Calculated properties

Crystal & Space group & System & experiment & Method & Result \\
\hline
Ba2YTaO6 & I4/m & - & Ba2YTaO6 (Fm-3m): band gap 4.6 eV (powder, diffuse reflectance) & DD-r2SCANH & calculated minimum direct energy gap 6.103 eV \\
MgGaAlSeS2Te & P1 & -0.8% biaxial strain in the (001) plane & - & HSE12 & calculated minimum direct energy gap 3.341 eV; energy difference ΔE with respect to the unstrained lattice 0.491 meV/atom; mean in-plane stress (negative in compression) -0.387 GPa \\
Sr$_{5}$Se$_{4}$Te & Immm & - & - & LDA & calculated minimum direct energy gap 2.054 eV \\
Li2TlAsBr6 & R-3 & - & - & HSE06 & calculated minimum direct energy gap 3.286 eV; harmonic average of the effective mass of holes over crystal directions 0.640 m_e \\
MgY2F8 & C2/m & +3% uniaxial strain along [010] & - & PBEsol & calculated minimum direct energy gap 7.245 eV \\
Ba2Cu2STeSe & Cm & -1% biaxial strain in the (001) plane & - & HSE06 & calculated minimum direct energy gap 1.841 eV; energy difference ΔE with respect to the unstrained lattice 1.139 meV/atom; mean in-plane stress (negative in compression) -0.706 GPa \\
Cd$_{4}$HgSeTe$_{4}$ & R3m & - & - & HSE12s & calculated minimum direct energy gap 0.845 eV \\
ScTaN$_{2}$O & Ima2 & - & - & r2SCAN-L & calculated minimum direct energy gap 1.386 eV \\
LuZrTaO$_{6}$ & P4$_{2}$nm & - & - & AM05 & calculated minimum direct energy gap 3.438 eV \\
CsAuMgTe$_{2}$ & Cmme & biaxial ε$_{∥}$ = +3%, (010) plane & - & HSE06 & calculated minimum direct energy gap 3.234 eV; energy difference ΔE with respect to the unstrained lattice 4.991 meV/atom; mean in-plane stress (negative in compression) 0.689 GPa \\
Nb2O5 & C2/m & +0.8% uniaxial strain along [100] & unstrained Nb2O5 (orthorhombic, Pbam): band gap 3.5 eV & DD-r2SCANH & calculated minimum direct energy gap 5.251 eV \\
SeTe$_{2}$ & P1 & - & - & optB88-vdW & calculated minimum direct energy gap 0.644 eV \\
Mg2SeTe & R-3m & - & - & r2SCAN0 & calculated minimum direct energy gap 3.165 eV \\
LaAuSO$_{2}$ & P2$_{1}$ & under biaxial strain of -3.6% in the (001) plane, other dimensions fixed & - & GW (G0W0 from PBE) & calculated minimum direct energy gap 2.848 eV \\
GaAl$_{6}$P$_{4}$As$_{3}$ & R3m & biaxial ε$_{∥}$ = -2%, (11$\bar{2}$0) plane & - & r2SCANh & calculated minimum direct energy gap 2.450 eV \\
LaPbSbO$_{6}$ & P312 & - & - & DD-r2SCANH & calculated minimum direct energy gap 4.793 eV \\